We ran evGW@r2SCAN on monoclinic hafnium oxide (+2.25% shear deformation between [001] and [010]) and found that its calculated Eg (direct) is 6.520 eV. Experimentally, unstrained HfO2 (monoclinic, P21/c) has a smallest direct gap of 5.61 eV (powder, 300 K, diffuse reflectance).
We ran DFT-r2SCAN on tetragonal CdIn₂GeN₄ (space group I4̄2m) and found that its directionally averaged hole effective mass (harmonic mean) is 0.161 m_0.